Calculations on neutral tellurium on the gallium site (Te_Ga) in tetragonal Ga2SiTe (I-42d, No. 122) (64-atom host supercell) with r2SCAN yield a largest shift of a host atom of 0.486 Å. Calculations on nickel at the cobalt position (Ni_Co) in hexagonal CoIr3 (P-6m2, No. 187) (on 1 of 9 sublattice sites) with MACE-MPA-0 (machine-learned potential) yield a substitution energy of 0.01 eV. Calculations on arsenic at the carbon position (As_C) in triclinic RbC2O2 (P-1, No. 2) (on 1 of 12 sublattice sites) with r2SCAN yield a net spin moment of the cell of 1 μB and a largest spin moment on one atom of 0.139 μB. Calculations on iron at the rhodium position (Fe_Rh) (site 2 of 2) in trigonal Rh2SrP2 (P3_221, No. 154) (on 1 of 12 sublattice sites) with HSE06 yield a substitution energy of 2.47 eV. Calculations on tetragonal Ni2PtCoFe2 (P4mm, No. 99) with MACE-MPA-0 (machine-learned potential) yield a bulk modulus of 189 GPa. Calculations on the (010) surface of LaAu6 (C2/c) (7.8 Å film) with PBEsol yield a surface energy of 1.07 J/m2. With r2SCAN, we obtain for tetragonal Au2RuY3 (P4/mmm, No. 123) a formation energy of -0.78 eV/atom. With PBEsol, we obtain for barium at the potassium position (Ba_K) in tetragonal CrNa2KO4 (I-42m, No. 121) (on 1 of 4 sublattice sites) a density of states within about 0.4 eV of the Fermi level of 0.327 states/eV per atom, a spin polarisation near the Fermi level of 99.82 %, a net spin moment of the cell of 5 μB and a largest spin moment on one atom of 0.969 μB. With r2SCAN, we obtain for hexagonal Al3Cu2Sc (P6/mmm, No. 191) a computed band gap of 0.00 eV. With HSE06, we obtain for a neutral tantalum vacancy (V_Ta) (site 1 of 2) in orthorhombic W4NbTa3 (Pmmm, No. 47) (vs. pure elements, 32 atoms/cell) (remark: doubtful: it includes the strain energy of another functional's geometry) a formation energy of 5.51 eV. Calculations on monoclinic WNbB (P2_1/m, No. 11) with r2SCAN yield a volume of 12.9 Å³/atom. Calculations on a thin film exposing the (100) face of AgPdF4 (~11 Å slab cut parallel to {110} of the tetragonal parent structure, with Br occupying the outermost F sites) with PBEsol+DMFT yield a largest lasting moment of a d shell in the paramagnet of 1.591 μB and a largest instantaneous moment of a d shell of 1.723 μB. Calculations on a (100)-oriented surface of tetragonal PtPdCaGe2 (I-4m2, No. 119) (slab thickness = 4.3 Å) with optB88-vdW (remark: doubtful: it includes the strain energy of another functional's geometry) yield a surface energy of 0.96 J/m2. Calculations on a thin film exposing the (110) face of CuAgLa2 (~8 Å thick, outermost Ag replaced by Li) with PBEsol yield a work function of 3.10 eV. Calculations on Pb substituting for Ga (site 1 of 3) in GaAlAs2 (P3m1) (1 in 12) with HSE06 (remark: doubtful) yield a computed widest gap near the Fermi level of 0.438 eV, a net spin moment of the cell of 0.001 μB and a largest spin moment on one atom of 0.000 μB. With PBEsol, we obtain for the (100) surface of Rb2PdH4 (I4/mmm) (15.0 Å film) an ionization energy of 4.66 eV. Calculations on a thin film exposing the (010) face of Sc3As2S (~8 Å thick, outermost Sc replaced by Ga) with HSE06 (remark: doubtful) yield a work function of 5.02 eV. With HSE06, we obtain for tetragonal Sn2AuAgSb2 (P-4m2, No. 115) an elastic Debye temperature of 75.27 K. Calculations on neutral iridium on the zinc site (Ir_Zn) in rhombohedral ZnIr3Y2 (R-3m, No. 166) (24-atom host supercell) with r2SCAN yield a mean outward shift of the defect site's first shell of neighbours of 0.011 Å and a largest shift of a host atom of 0.016 Å. With r²SCAN+D3(BJ)-ATM, we obtain for tin at the tantalum position (Sn_Ta) in orthorhombic Ta2NaKO6 (Amm2, No. 38) (on 1 of 6 sublattice sites) a computed widest gap near the Fermi level of 2.701 eV and a computed gap between filled and empty levels of 0.000 eV. Calculations on a neutral Ge-on-Al antisite in V6AlGe (Pm-3) (32-atom cell) with PBEsol+DMFT yield a largest lasting moment of a d shell in the paramagnet of 0.386 μB and a largest instantaneous moment of a d shell of 1.914 μB. As measured, K2H2AlOF5 (Cmcm) has a = 9.2, b = 8.119, c = 7.486 Å (diffraction, on the paper's own axes). With HSE06, we obtain for K2H2AlOF5 (Cmcm) a lattice constant a of 9.664 Å, a lattice constant b of 8.030 Å and a lattice constant c of 7.503 Å. With HSE06, we obtain for a neutral indium vacancy (V_In) (site 1 of 3) in tetragonal In6Pt (P4/mmm, No. 123) (Pt-rich case, periodic cell with 28 atoms) (remark: doubtful: it includes the strain energy of another functional's geometry) a formation energy of -0.16 eV. With PET-OMAD-S (machine-learned potential), we obtain for a neutral La-on-Ag antisite (16-fold site) in LaAg5 (F-43m) (24-atom cell, La-rich) a formation energy of -0.57 eV.